Computed values

crystal & symmetry & case & theory & calculated band gap E$_g$ [eV] & measured \\
\hline
ZrPtSi & Pnma & (010) surface, 7.8 Å film & HSE06 & 0.00 & - \\
Al$_6$As$_5$P & #157 & (10$\bar{1}$0) surface plane, film thickness 6.0 Å & AM05 & 1.01 & - \\
CsTlClI & #99 & (1 1 0) surface plane, film thickness 14.1 Å & LDA & 2.88 & - \\
ZrOSe & #129 & (1 0 0) surface plane, film thickness 7.3 Å & HSE06@PBE & 2.20 & - \\
4H-Ag & P63/mmc & (0001) surface, 16.5 Å film & MS2 & 0.00 & bulk Ag (Fm-3m): band gap = 0 eV (a metal, no gap) \\
Bi$_2$TaNbSe$_8$ & - & 2D slab & PBE & 0.00 & - \\
SnGeSTe & #8 & (0 1 0) surface plane, film thickness 4.2 Å & HSE06@PBE & 1.70 & - \\
orthorhombic tridymite (SiO2) & C2221 & - & HSEsol & 7.30 & SiO2 (phase not stated): band gap = 9.0 eV (300 K) \\
zinc-blende cadmium selenide & #216 & (1 1 0) surface plane, film thickness 12.9 Å & PBE+D4 & 1.20 & bulk CdSe (zincblende, F-43m): band gap = 1.7 eV (300 K) \\
ordered Sc$_{0.8}$Al$_{0.2}$N & #12 & (1 0 0) surface plane, film thickness 18.0 Å & r²SCAN & 0.00 & - \\
ordered W$_{0.5}$Mo$_{0.5}$Ge & - & (10$\bar{1}$0)-cut slab, around 8 Å in thickness & PBEsol & 0.00 & - \\
Zr3GeO8 & I-42m & - & PBEsol & 3.97 & - \\
SnGe2O6 & C2/c & - & HSE06 & 4.00 & - \\
CSi2 & Imma & (110) surface, 11.3 Å film & PBEsol & 0.00 & - \\
FeBC & #186 & (10$\bar{1}$0) surface plane, film thickness 4.7 Å & PBEsol & 0.00 & - \\
Y$_2$TaNbO$_8$ & #1 & - & GW (G0W0@PBE) & 4.16 & - \\
PdNi$_2$ & #139 & (1 0 1) surface plane, film thickness 7.7 Å & PBE & 0.00 & - \\
palladium monogermanide (PdGe) & - & (001)-cut slab, about 10 Å thick, with silicon in place of the outermost germanium & rVV10 & 0.00 & - \\
GST (Ge$_2$Sb$_2$Te$_5$) & #2 & - & HSE06 & 0.00 & Ge2Sb2Te5 (phase not stated): optical gap = 0.5 eV (polycrystal, optical absorption) \\
InGaSeTe & Cm & sheet, 2 layers & HSE06@PBE & 1.45 & - \\
monoclinic hafnium oxide & #14 & (0 0 1) surface plane, film thickness 10.5 Å & r²SCAN & 4.71 & bulk HfO2 (monoclinic, P21/c): band gap = 5.7 eV \\
Pd$_3$P & - & (010)-cut slab, around 7 Å in thickness & PBE & 0.00 & - \\
α-germanium selenide & - & - & LDA & 0.60 & band gap = 1.1 eV (orthorhombic distorted rocksalt) \\
SiGe & Pmma & (100) surface, 3.9 Å film, hydrogen-capped & HSEsol & 2.86 & Si0.5Ge0.5 (alloy, amorphous): optical gap = 1.43 eV (film, hydrogenated a-Si,Ge:H, about 50 at.% Ge, magnetron sputtered, Tauc plot) \\
InSbSTe$_2$ & #160 & 2D slab, 1 layer thick & r²SCAN+rVV10 & 0.36 & - \\
TiTaSi$_2$ & #71 & (1 0 0) surface plane, film thickness 5.4 Å & PBEsol & 0.00 & - \\
boron nitride (BN) & #187 & 2D slab, 1 layer thick & PBE0@PBE & 6.31 & BN (P-6m2): optical gap = 5.83 eV (film, 1 layer, UV-vis absorption) \\
chalcopyrite-type LiPN$_2$ & - & (1 1 0) surface plane, film thickness 8.1 Å & HSE06@PBE & 4.38 & - \\
BaCd$_2$P$_2$ & #164 & (11$\bar{2}$0) surface plane, film thickness 4.5 Å & GLLB-SC & 2.39 & bulk BaCd2P2 (P-3m1): band gap = 1.46 eV (powder, photoluminescence) \\
MoSSe & #164 & - & HSE03 & 0.93 & MoSSe (P3m1): band gap = 1.96 eV (film, 1 layer, 13 K, scanning tunnelling spectroscopy) \\
lithium tantalate (LiTaO$_3$) & #167 & - & HSE06@PBE & 5.17 & LiTaO3 (R3c): band gap = 4.8 eV \\
MoSeTe & #186 & 2D slab, 3-layer slab & LDA & 0.17 & - \\